Calculated properties

Calculations on hexagonal-diamond Ge (P63/mmc) (-2% biaxial strain in the (0001) plane) with GFN1-xTB (tight binding) yield a volume of 23.7 Å3/atom. Experiment gives unstrained Ge (Fd-3m) a volume of 22.64 Å³/atom (298 K, diffraction). With MACE-MPA-0 (machine-learned potential), we obtain for chalcopyrite AgAlSe2 (I-42d, No. 122) a volume of 25.4 Å3/atom. When AgAlSe2 (I-42d) is measured, the volume is 23.83 Å³/atom (diffraction). With DFT (PBE), we obtain for a 2D slab of Pb1 S2 Se2 Sn3 (+1.5% biaxial strain in its plane) a calculated Eg (direct) of 1.223 eV. Calculations on C2 Si1 Ti1 (P3m1, No. 156) (+1% uniaxial strain along [0001]) with DFT (PBEsol) yield a volume of 11.5 Å3/atom.